Simulation summary

[GGA-PBE] Mn3Co4LaO12 [Im-3]: volumetric mass density = 6.33 g/cm^3, signed distance to the hull of all other phases (positive above) = 92 meV/atom, cohesion energy = 5.22 eV/atom
[r²SCAN] FeSb [Pnma], no spin: volumetric mass density = 8.89 g/cm^3, cohesion energy = 3.22 eV/atom, total DOS at the Fermi energy = 1.408 per eV per atom [measured: FeSb (hexagonal, P63/mmc): density = 8.05 g/cm³ (X-ray diffraction)]
[GGA-PBE] SnMg [P4/mmm]: volumetric mass density = 4.92 g/cm^3, cohesion energy = 2.45 eV/atom, total DOS at the Fermi energy = 0.43 per eV per atom
[r²SCAN] Mn4Al [P41212]: net magnetization = 0.0 Bohr magnetons per atom
[r²SCAN+U] Fe2GeO5 [P-1]: calculated smallest direct gap = 2.31 eV
[r²SCAN] Ta2Hf3CP3 [P63/mcm]: V/N = 15 Å³ per atom
[GGA-PBE] Al8C3N4 [R-3m]: volumetric mass density = 3.04 g/cm^3, signed distance to the hull of all other phases (positive above) = 102 meV/atom, cohesion energy = 5.48 eV/atom, total DOS at the Fermi energy = 0.10 per eV per atom [measured: density = 3.05 g/cm³]
[r²SCAN] NiRb2H2 [I4/mmm]: V/N = 22 Å³ per atom
[GGA-PBE] ReNaO4 [P-43m]: enthalpy of formation = -1.9 eV/atom [measured: ReNaO4 (I41/a): formation enthalpy = -1057.1 kJ/mol (298 K)]
[GGA-PBEsol] AlIn2I7 [P1]: net magnetization = 0.0 Bohr magnetons per atom
[GGA-PBE] GaSCl [P-421m]: net magnetization = 0.0 Bohr magnetons per atom
[r²SCAN] NaLi2LuP2 [P-3m1]: enthalpy of formation = -1.0 eV/atom
[r²SCAN+D3] GaPt2Zr2Sb [Pmn21]: net magnetization = 0.0 Bohr magnetons per atom
[r²SCAN] spinel In5AgS8: volumetric mass density = 4.84 g/cm^3, signed distance to the hull of all other phases (positive above) = -13 meV/atom, cohesion energy = 3.46 eV/atom [measured: In5AgS8 (spinel, Fd-3m): density = 4.85 g/cm³ (directly measured, not X-ray)]
[r²SCAN] FeCaO3 [Pnma] (remark: the magnetic order is undecided): modulus of the electron spin polarization P(E_F) = 2 %
[PBE+U] V4Si2O11 [P1]: V/N = 11 Å³ per atom
[GGA-PBE] Zn6Gd2Ge3 [P-62m]: modulus of elasticity in shear = 48.2 GPa, Young modulus = 119 GPa
[GGA-PBE] Zn14Co3Y2 [R-3m]: volumetric mass density = 7.30 g/cm^3, signed distance to the hull of all other phases (positive above) = -17 meV/atom, cohesion energy = 2.29 eV/atom, total DOS at the Fermi energy = 0.60 per eV per atom
[r²SCAN] MnFeTaO6 [P-421m]: energy advantage of parallel spin alignment over the best alternative arrangement = -97 meV per magnetic atom
[GGA-PBE] rhombohedral NiF3 [R-3c]: enthalpy of formation = -1.6 eV/atom
[PBEsol+DMFT at 600 K, paramagnetic] GaSc2MnO6 [P-6m2], double counting: following, kelvin: 600: paramagnetic bandgap E_g calculated with DMFT = 1.0 eV, largest long-lived local moment of the paramagnet along a single axis from dynamical mean-field theory = 3.8 Bohr magnetons, largest DMFT instantaneous on-site magnetic moment (z component) = 3.92 Bohr magnetons
[PBEsol+DMFT at 600 K with a fixed double counting] Mn5Be7 [P-3m1], double counting: fixed, kelvin: 600: magnetic-ion PDOS normalized to the total DOS at the poorer DMFT gap edge (0 when the gap is absent or determined by a wide band) = 0.0 %
[r²SCAN] ReCrWP [I-42m]: V/N = 14 Å³ per atom
[r²SCAN] CsTlTe2 [I-4m2]: V/N = 42 Å³ per atom
[r²SCAN] Be8Zr9Si4Te3 [Cm]: net magnetization = 0.0 Bohr magnetons per atom
[r²SCAN] RuLaBa2O6 [P21]: V/N = 16 Å³ per atom [measured: RuLaBa2O6 (P-1): volume = 15.59 Å³/atom (diffraction)]
[r²SCAN] BeNi [P213]: net magnetization = 0.0 Bohr magnetons per atom
[r²SCAN with spin-orbit coupling] K2AgSb [Cmcm]: valence-band-edge spin splitting calculated with r²SCAN = 0.000 meV, Rashba spin-orbit coupling strength at the top of the valence band in r2SCAN = 0.00 eV Å, CB-edge spin splitting Δ_c from r2SCAN = 0.000 meV, Rashba coupling strength α_R at the bottom of the conduction band in r2SCAN = 0.00 eV Å, valley splitting Δ_v of the valence band edge at the r²SCAN level = 0.000 meV
[r²SCAN] β-HfNBr [R-3m]: V/N = 19 Å³ per atom [measured: HfNBr (Pmmn): volume = 21.12 Å³/atom (diffraction)]
[PET-MAD, Reuss's bound at 300 K (on a structure that the potential relaxed and DFT didn't)] La2S3O12 [C222]: Reuss bulk modulus at room temperature from a machine-learning interatomic potential = 57 GPa
[r²SCAN+rVV10] Hg2TeBr3 [C2/m]: enthalpy of formation = -0.4 eV/atom
[r²SCAN+U] NiCs2F4 [P4/mmm]: net magnetization = 0.0 Bohr magnetons per atom